Computed values

Calculations on the (11-20) surface of ordered Mg$_{0.5}$Zn$_{0.5}$O (R-3m) (7.6 Å film) with CHGNet 0.3.0+D3(BJ) (machine-learned potential) yield an E$_{surf}$ of 2.0 J/m2. With PBEsol, we obtain for the (001) surface of NaTl (Fd-3m) (15.0 Å film) a calculated band gap E$_{g}$ of 0.0 eV. Calculations on the (001) surface of Li9Bi2Sb (Immm) (21.0 Å film) with r2SCAN+D3(BJ) yield an ionisation energy of 4.0 eV. With r2SCAN, we obtain for the (11-20) surface of InAlO$_{3}$ (R3m) (11.5 Å film) a calculated direct band gap of 2.038 eV. Calculations on the (11-20) surface of scandium orthoaluminate (R-3) (10.0 Å film) with LDA yield an ionisation energy of 6.7 eV. With PBEsol, we obtain for the (110) surface of zinc-blende CdTe (F-43m) (4.6 Å film) an E$_{surf}$ of 0.2 J/m2. Calculations on the (010) surface of NiCu$_{5}$ (Cmmm) (10.6 Å film) with EAM (force field) yield an E$_{surf}$ of 1.5 J/m2. With LDA, we obtain for the (110) surface of chalcopyrite AgGaSe2 (I-42d) (8.4 Å film) an E$_{surf}$ of 0.4 J/m2. Calculations on HfZrW2O8 (C222) with PBE yield a formation energy of -2.5 eV atom⁻¹. With r2SCAN, we obtain for YBi$_{3}$Cl$_{12}$ (Im-3m) a mass per unit volume of 3.069 g/cm³, a mean nearest-neighbor separation of 2.666 Å, an a-axis length of 10.73 Å, a mean nearest-neighbour (NN) distance of bismuth for a coordination number of 6 of 2.695 Å and a mean nearest-neighbour (NN) distance of yttrium for a coordination number of 6 of 2.645 Å. With PET-OMat-S (machine-learned potential), we obtain for CaMg$_{2}$CdN$_{2}$I$_{2}$ (Cmm2) a modulus of rigidity (Hill average) of 12.61 GPa, a Hill Young's modulus E$_{H}$ of 34.12 GPa, a highest phonon frequency at q = 0 for the cell used in the calculation of 513.8 cm⁻¹ and a mixing enthalpy with respect to Cmm2 Mg$_{3}$CdN$_{2}$I$_{2}$ and Cmm2 Ca$_{3}$CdN$_{2}$I$_{2}$ of -10.23 meV per atom. With r2SCAN, we obtain for the (110) surface of SnSSe (I41md) (7.9 Å film) an electron affinity (EA) of 5.0 eV. With AM05, we obtain for the (010) surface of PtNiSi$_{2}$ (Pmc2$_{1}$) (11.6 Å film) a work function Φ of 4.5 eV. Calculations on the (100) surface of InGaSb2 (Pmn21) (6.7 Å film) with HSE06+D3(BJ) yield an electron affinity (EA) of 4.2 eV. Calculations on the (001) surface of anatase-type tin(IV) oxide (10.4 Å film) with LAK yield an ionisation energy of 6.6 eV. In the lab, SnO2 (rutile, P42/mnm) shows an ionisation energy of 8.5 eV. With LDA, we obtain for ordered Cd$_{0.5}$Mg$_{0.5}$AlGaO$_{4}$ (Imm2) an average volume per atom of 10 A^3/atom. With PET-OMAD-S (machine-learned potential), we obtain for β-potassium bismuth disulfide an average volume per atom of 27 A^3/atom. When it is measured, the volume is 27.18 Å³/atom (293 K, diffraction). With PET-OMAD-S (machine-learned potential), we obtain for WMo6 (C2/m) a formation energy of 0.0 eV atom⁻¹. Calculations on Si2GeO6 (C222) with PBEsol yield an average volume per atom of 15 A^3/atom. Calculations on the (11-20) surface of CuPt-ordered GaP$_{0.5}$As$_{0.5}$ (5.9 Å film) with PBE0@PBE yield a calculated direct band gap of 1.845 eV. Experimentally, GaP0.5As0.5 (alloy, F-43m) has a smallest direct gap of 2.04 eV (polycrystal, 1e+17 carriers per cm³, 300 K, electroreflectance). Calculations on Cd substituting for In in ordered In$_{0.5}$Ga$_{0.5}$Te (R-3m) (1 in 7) with r2SCAN yield an a-axis length of 4.296 Å, a lattice parameter c of 20.77 Å, an average distance from the impurity site to the 6 nearest atoms of 3.038 Å and a ΔV$_{atom}$/V$_{atom}$ of -0.611 %. With SevenNet-0 (machine-learned potential), we obtain for LuNi$_{4}$As$_{2}$ (P4$_{2}$/mnm) a formation energy of -0.6 eV atom⁻¹. Calculations on a neutral Zn antisite on the Ti site in Zn$_{2}$Ti$_{3}$O$_{8}$ (R-3m) (26-atom cell) with r2SCAN yield a calculated max. energy gap near E$_{F}$ of 1.765 eV and a calculated energy gap between occupied and unoccupied states of 0.000 eV. With LDA, we obtain for Nb4InC3 (P63/mmc) (remark: doubtful: it includes the strain energy of another functional's geometry) a formation energy of -0.6 eV atom⁻¹. With PBEsol, we obtain for the (010) surface of ZnSnAsP (Cc) (4.1 Å film) an electron affinity (EA) of 4.3 eV. With r2SCAN+D4, we obtain for a neutral native S interstitial in Sb$_{6}$SSe$_{4}$Te$_{4}$ (Cm) (30-atom cell, from the pure elements) (remark: doubtful: it includes the strain energy of another functional's geometry) a formation enthalpy of 1.0 eV. With PBEsol, we obtain for a Hg_Ga center (4-fold site) in GaVC2 (gallium vanadium carbide) (P3m1, no. 156) (substituted fraction x = 1/8) a density of states within about 0.4 eV of the Fermi energy of 0.389 states/eV per atom. Calculations on a neutral Te antisite on the Pt site in PtTe (R-3m) (under +1% of biaxial strain in the (0001) plane, 28-atom cell) with PBEsol yield a density of states within about 0.4 eV of the Fermi energy of 0.464 states/eV per atom. With revPBE+D3(BJ), we obtain for the (11-20) surface of B$_{3}$PAsSb (P3m1) (6.8 Å film) (remark: doubtful: it includes the strain energy of another functional's geometry) an E$_{surf}$ of 1.8 J/m2. Calculations on a neutral Ru antisite on the Cu site (13-fold site) in Ta$_{6}$NbRu$_{5}$Cu$_{2}$ (Pm) (28-atom cell, from the pure elements) with r2SCAN (remark: doubtful: it includes the strain energy of another functional's geometry) yield a formation enthalpy of -1.0 eV. Calculations on the (110) surface of chalcopyrite CGSe (I-42d) (6.0 Å film) with HSEsol yield a calculated direct band gap of 1.902 eV. In the lab, bulk CuGaSe2 (I-42d) shows a band gap of 1.68 eV (bulk). Calculations on a sheet of MoReS4 (Cm) (1 layer) with LDA (remark: doubtful: it includes the strain energy of another functional's geometry) yield a formation energy of -0.7 eV atom⁻¹.